DFT results

| Crystal | Space group | Case | measured | Method | Result |
|---|---|---|---|---|---|
| orthorhombic HAlO2 | Pmn2_1 | - | volume 7.05 Å³/atom (diffraction) | PBE+D3 | volume per atom 7.1 Å3/atom |
| TiOHCl | Pmm2 | - | - | DFT-r2SCAN | magnetic moment 0.48 μB per atom |
| tetragonal GaInN2 | P-4m2 | - | - | DFT-PBE | volumetric mass density 6.388 g/cc; avg. NN distance r_NN 2.040 Å; lattice constant a 3.378 Å; unit cell dimension c 4.841 Å; average of the 4 shortest interatomic distances from the In site 2.164 Å |
| cubic Li2AgPb | F-43m | - | - | DFT (LDA) | DOS within ~0.2 eV of E_F 0.267 states/eV per atom; Fermi-surface average of v_F 10.10 10⁵ m/s |
| rhombohedral Zr5Al2C3 | R-3m | - | - | DFT-PBEsol | volume per atom 16.2 Å3/atom |
| CuAu-I-type Ga2SbAs | - | +0.8% biaxial strain in the (100) plane | - | PET-OMat-S (machine-learned potential) | strain energy 1.180 meV atom⁻¹; direction-averaged in-plane stress σ_ip (positive for tension) 0.871 GPa |
| InP | - | - | a = 5.86 Å (zinc blende, powder XRD), density 4.79 g/cm³ (300 K) | DFT-PBEsol | lattice constant a 5.878 Å; volumetric mass density 4.768 g/cc; avg. NN distance r_NN 2.545 Å; minimum first-shell coordination distance d_min of P 2.545 Å; longest P–neighbour distance in the first coordination sphere 2.545 Å |
| monoclinic TiGeSiO6 | P2 | -3% biaxial strain in the (001) plane | - | DFT (LDA) | theoretical energy band gap 4.22 eV |
| hexagonal Cs2Cd3N2S | P6/mmm | - | - | DFT (LDA) | volume per atom 33.0 Å3/atom |
| cubic GaB3P4 | P-43m | - | - | HSE06@PBE | theoretical minimum direct band gap 1.118 eV |
| ZnSnBr6 | - | two-dimensional (2D) nanosheet, on the lattice of ZnGeBr6 | - | DFT-PBEsol | ionisation energy 6.92 eV |
| monoclinic Si8CGe7 | C2 | - | - | GFN1-xTB (tight binding) | volume per atom 21.1 Å3/atom |